DFT results

| Formula | Symmetry | System | Functional | Remark | Calculated band gap [eV] | lab value |
|---|---|---|---|---|---|---|
| triclinic TlInP2Se6 | P-1, #2 | geometry from r2SCAN plus rVV10 nonlocal correlation | G₀W₀@r²SCAN | - | 2.50 | - |
| δ-AlO(OH) | Pmn2_1, #31 | - | HSEsol | - | 8.10 | - |
| orthorhombic PdSe2 | - | at the r2SCAN geometry | G₀W₀@r²SCAN, plus r²SCAN's shift by spin-orbit coupling | - | 0.84 | band gap = 0.5 eV (layered pentagonal, optical transmission and reflection) |
| NaVSi2O6 | C2/c | - | HSE06+D3 | - | 3.36 | - |
| cubic Y2O3 | Ia-3 | on the r2SCAN structure | G₀W₀@r²SCAN, plus r²SCAN's shift by spin-orbit coupling | - | 6.19 | band gap = 5.5 eV |
| monoclinic Cs2ZnGe3S8 | P2_1/c, #14 | geometry from r2SCAN plus rVV10 nonlocal correlation | HSE | it relaxed far from the starting structure | 3.21 | Cs2ZnGe3S8 (phase not stated): band gap = 3.32 eV |
| orthorhombic HoCoO3 | Pnma, #62 | - | HSE | 4f levels left out | 3.21 | - |
| calcite-type VBO3 | - | DFT+U geometry obtained with the r2SCAN functional | G₀W₀@r²SCAN+U | - | 2.40 | - |
| monoclinic Cu2SnS3 | Cc, #9 | - | HSE06, corrected for spin-orbit coupling | - | 0.77 | - |
| monoclinic Rb2Zn3(SeO3)4 | P2_1/c, #14 | at the r2SCAN geometry | HISS | - | 6.32 | - |
| triclinic NbI5 | P-1, #2 | geometry from r2SCAN plus rVV10 nonlocal correlation | r²SCANh | - | 1.35 | NbI5 (phase not stated): band gap = 1.0 eV |
| α-Mg3Bi2 | P-3m1, #164 | - | B3LYP | - | 0.56 | Mg3Bi2 (amorphous): optical gap = 0.42 eV (film, annealed at 200 K, 40.4 at.% Bi, optical absorption) |
| cubic CeOs4P12 | Im-3, #204 | - | RPBE | - | 0.21 | optical gap = 0.3 eV (filled skutterudite, optical) |
| orthorhombic InVO4 | - | - | vdW-DF3-opt2 | - | 3.03 | - |
| alpha-Zn3P2 | - | - | HSEsol | - | 1.09 | band gap = 1.5 eV |
| gamma-Si3N4 | Fd-3m | - | r²SCANh | - | 4.81 | band gap = 5.05 eV (γ, spinel, direct) |